First-principles data

Task: estimate the PBE0 result for NaLaZr2O6 in Cm.
Answer: computed band gap 5.78 eV

Task: estimate the MS2 result for rorisite (CaFCl) in P4/nmm (at the lattice parameters of SrFCl).
Answer: computed band gap 6.44 eV

Task: estimate the DFT-PBEsol result for AuAsP2Se7 in C2.
Answer: computed band gap 0.41 eV

Q: What does DFT-PBE give for Mn5O8 in C2/m (-3.6% uniaxial strain along [010])?
A: The computed band gap is 0.00 eV.

Task: estimate the GW (G0W0 from PBE) result for w-BN (+2% [11-20] uniaxial strain).
Answer: computed band gap 6.79 eV
When unstrained BN (hexagonal, P63/mmc) is measured, the band gap is 6.4 eV (approximate).

Q: What does DFT (LDA) give for In3SbP2 in I-4m2 (-1% equibiaxial strain in (110))?
A: The computed band gap is 0.00 eV.

Task: estimate the DFT-r2SCAN result for Hf2CoNi3Si4 in C222 (-2.25% biaxial strain in the (100) plane).
Answer: computed band gap 0.00 eV

Task: estimate the WC result for MoReSe4 in P-6m2 (at 4.5 GPa).
Answer: computed band gap 0.00 eV

Q: What does HSE06+D3(BJ) give for GeSn2N4 in Pm (at p = 6 GPa)?
A: The computed band gap is 1.87 eV.

Q: What does GW (G0W0 from LDA) give for cassiterite (SnO2)?
A: The computed band gap is 2.27 eV.
Measurements on it find a band gap of 3.6 eV (bulk).

Task: estimate the HSE06@PBE result for K2ClBr in P4/mmm.
Answer: computed band gap 5.88 eV

Task: estimate the r2SCAN+rVV10 result for Cr2OSCl2 in Pmm2 (at the lattice parameters of Cr2OSBr2).
Answer: computed band gap 1.04 eV

Q: What does DFT-PBE give for TaVO5 in Pm?
A: The computed band gap is 0.83 eV.

Task: estimate the DFT-PBEsol result for a 2D slab of ScSbSeTe2 (both in-plane lattice constants changed by +4%).
Answer: computed band gap 1.06 eV

Task: estimate the DFT-PBE result for FeCoPdNi in Pmm2.
Answer: computed band gap 0.00 eV

Task: estimate the PBE0@PBE result for cubic Li3Bi in Fm-3m (+1.2% biaxial strain in the (001) plane).
Answer: computed band gap 1.37 eV
As measured, unstrained Li3Bi (Fm-3m) has a band gap of 0.7 eV (thermal gap).

Q: What does HSE06@PBE give for InAlS3 in P63/mmc (-1% [11-20] uniaxial strain) (remark: doubtful: the k-points may have missed a band edge, or a crossing of bands)?
A: The computed band gap is 2.18 eV.

Task: estimate the DFT-PBE result for WCrB8 in C2/m (+2.4% equibiaxial strain in (001)).
Answer: computed band gap 0.00 eV

Task: estimate the GW (G0W0 from LDA) result for WMoS4 in P-6m2 (+1.5% biaxial strain in (0001), no Poisson relaxation).
Answer: computed band gap 1.18 eV
Experimentally, unstrained WMoS4 (alloy, P63/mmc) has a band gap of 1.4 eV (photoluminescence at ambient conditions).

Task: estimate the HSE06@PBE result for MgCdSnGeO6 in R3 (-2% [1-100] uniaxial strain).
Answer: computed band gap 3.23 eV

Q: What does HSE06@PBE give for KNbO3 in Amm2?
A: The computed band gap is 3.81 eV.

Task: estimate the GFN1-xTB (tight binding) result for WMoS3Se in P3m1.
Answer: computed band gap 1.29 eV

Task: estimate the HSEsol result for Sc2InN3 in P-3m1.
Answer: computed band gap 2.08 eV

Task: estimate the optB88-vdW result for Si3CGe2 in P3m1.
Answer: computed band gap 0.00 eV